Simulation summary

crystal & space group & theory & result & lab value \\
\hline
tetragonal Ta3Ga2 & P4/mbm & DFT (r2SCAN) & net moment 0.00 μB per atom & - \\
monoclinic BaMn2O4 & P21/m & r2SCAN+U+rVV10 & largest atomic moment 3.34 μB; magnetisation 0.00 T; lead of parallel spins over the best other order -62 meV per magnetic atom & - \\
InGaN2 & I-42d & DFT (r2SCAN) & volume 13.3 Å³ per atom & - \\
TlAl3Te5 & R3m & hybrid DFT (HSE06) & calculated band gap 1.66 eV & - \\
monoclinic B3AsO6 & C2 & hybrid DFT (HSE06) & calculated band gap 6.15 eV & - \\
cubic Co3CuN & Pm-3m & DFT (r2SCAN) & density 8.19 g/cm³; energy above competing phases 51 meV/atom; cohesive energy 4.52 eV/atom; states at Fermi level 0.34 per eV per atom & - \\
L21 Co2VAl & - & DFT (PBE) & net moment 0.50 μB per atom & saturation moment per atom 0.4875 μB \\
UNbO4(OH)2 & Pc & r2SCAN+rVV10 & energy of formation -2.55 eV per atom & - \\
tetragonal YbCuTeF & P4/nmm & DFT (r2SCAN) & volume 18.7 Å³ per atom & - \\
monoclinic CsAgPtTe2 & P2/m & DFT (r2SCAN) & energy of formation -0.60 eV per atom & - \\
KMgBr3 & Pm-3m & hybrid DFT (HSE06) & calculated band gap 4.05 eV & - \\
cubic Ba2MgPoO6 & Fm-3m & a fit to the RPA's screening (on r2SCAN's bands) & inverse range of the screening 1.41 Å⁻¹ & - \\
monoclinic CuMnO(SO4) & C2/c & DFT (r2SCAN) & net moment 0.50 μB per atom & - \\
orthorhombic GaTeI & Pnma & r2SCAN+rVV10 & density 5.15 g/cm³; energy above competing phases -37 meV/atom; cohesive energy 2.82 eV/atom & GaTeI (phase not stated): density 4.75 g/cm³ \\
MnCo3 & Pm-3m & DFT (r2SCAN) & density 8.21 g/cm³; cohesive energy 4.32 eV/atom; states at Fermi level 0.818 per eV per atom & - \\
orthorhombic CoCrI4 & P21212 & r2SCAN+U+rVV10 & spin polarisation of a current along its best direction 0.0 %; largest altermagnetic splitting 0.00 eV; mean altermagnetic splitting 0.000 eV; lead of the best altermagnetic order over the best other -18.1 meV per magnetic atom & - \\